Calculated properties

DFT-PBEsol gives Sn5GeSe12 (No. 5) a cell volume per atom of 33.0 Å^3/atom.
PET-OMAD-S (machine-learned potential) gives In2S3 (No. 167) a cell volume per atom of 22.0 Å^3/atom. In experiments on it, the volume is 21.83 Å³/atom (diffraction).
r2SCAN+D3(BJ)-ATM predicts that InGa3PAs3 (No. 1) has a cell volume per atom of 23.2 Å^3/atom.
DFT (r2SCAN) gives Cu6SeS3Cl4 (R3) a cell volume per atom of 20.8 Å^3/atom.
OFR2 predicts that Mo6NiRh (Pm-3) has a cell volume per atom of 14.6 Å^3/atom.
r2SCAN+rVV10 gives SnWSe4 (No. 10) a cell volume per atom of 24.1 Å^3/atom.
DFT-PBEsol predicts that CrCo5 (No. 6) (remark: doubtful: it relaxed to a cell whose proportions differ from the given one's by over 8%) has a cell volume per atom of 10.3 Å^3/atom.
DFT-PBEsol predicts that HfTaNb (Cm) has a cell volume per atom of 18.7 Å^3/atom.